Simulation summary

cubic strontium fluoride(110) (Fm-3m, No. 225), film 12.2 angstroms in thickness by r²SCAN → E_vac − E_VBM 6.82 eV [experiment: SrF2 (Fm-3m): ionisation energy 10.96 eV (printed as work function, counted from valence band top)]
Al₄SiO₈(001) (C2/m, No. 12), film 22.1 angstroms in thickness by GGA-PBEsol → E_vac − E_VBM 6.65 eV
SiS2 (P42/nmc), sheet, 3 layers by r2SCAN+D3(BJ) → E_vac − E_VBM 5.85 eV
ordered In₀.₅Ga₀.₅S (R3m, No. 160), 2D form, 3 ML by HSE06@PBE (remark: doubtful) → E_vac − E_VBM 6.80 eV
beta-tin telluride(001), film 18.9 angstroms in thickness by r²SCAN → E_vac − E_VBM 4.03 eV
BiSbSTe₂ (R3m, No. 160), 2D form, 3 ML by PBE+D3(BJ) (remark: doubtful) → E_vac − E_VBM 4.04 eV
PbSiN₂ (P3m1, No. 156), 2D form, 1 ML by LDA (remark: doubtful) → E_vac − E_VBM 6.30 eV
2H-gallium(II) sulfide, 2D form, 1 ML by PBE+D3(BJ) → E_vac − E_VBM 6.29 eV [experiment: GaS (P63/mmc): ionisation energy 6.5 eV (ultraviolet photoemission in ultrahigh vacuum)]